First-principles data

* LaFeO3 in Imma, #74, (001) in-plane biaxial strain of -0.8%: hybrid DFT (HSE06) largest spin moment on one atom 4.183 μB, energy relative to the unstrained cell 1.474 meV/atom, mean in-plane stress, positive in tension -2.476 GPa [measured: unstrained LaFeO3 (Pnma): ordered moment = 4.65 μB (for Fe, 43 K, neutron powder diffraction)]
* Rb4MoS4 in P-43m, #215, under +1.2% shear between [110] and [001]: DFT (PBEsol) largest spin moment on one atom 1.339 μB, energy relative to the unstrained cell 0.087 meV/atom, shear stress 0.082 GPa
* PbNi2Cl6 in P-31m, #162: revTPSS largest spin moment on one atom 1.511 μB
* SrRuFeO6 in P-31c, #163: mBEEF largest spin moment on one atom 2.444 μB
* Ba2LaRuO6 in R-3, #148, [0001] axis strained by +3%, remaining dimensions unchanged: DFT (PBEsol) largest spin moment on one atom 1.514 μB, uniaxial stress, positive in tension 4.511 GPa [measured: unstrained Ba2LaRuO6 (P-1): ordered moment = 1.96 μB (powder, for Ru, neutron diffraction)]
* Sn2MnSe3S3 in Cm, #8, (001) in-plane biaxial strain of +1.5%: HISS largest spin moment on one atom 3.922 μB
* BaVH6 in R-3, #148: hybrid DFT (HSE06) largest spin moment on one atom 1.034 μB
* PuO2 in I41/amd, #141: SCAN+rVV10 largest spin moment on one atom 4.124 μB
* CmCl3 in P63/m: PBEsol+U largest spin moment on one atom 6.772 μB
* BiCrCl6 in C2, #5, 120° magnetic spiral: rVV10 largest spin moment on one atom 2.618 μB, energy relative to the parallel start -1.757 meV per Cr atom
* Mg2TiPN4 in Fmm2, #42: DFT (PBEsol) largest spin moment on one atom 0.388 μB
* Li6Mn5SbO12 in C2/m, #12: DFT (r2SCAN) largest spin moment on one atom 4.470 μB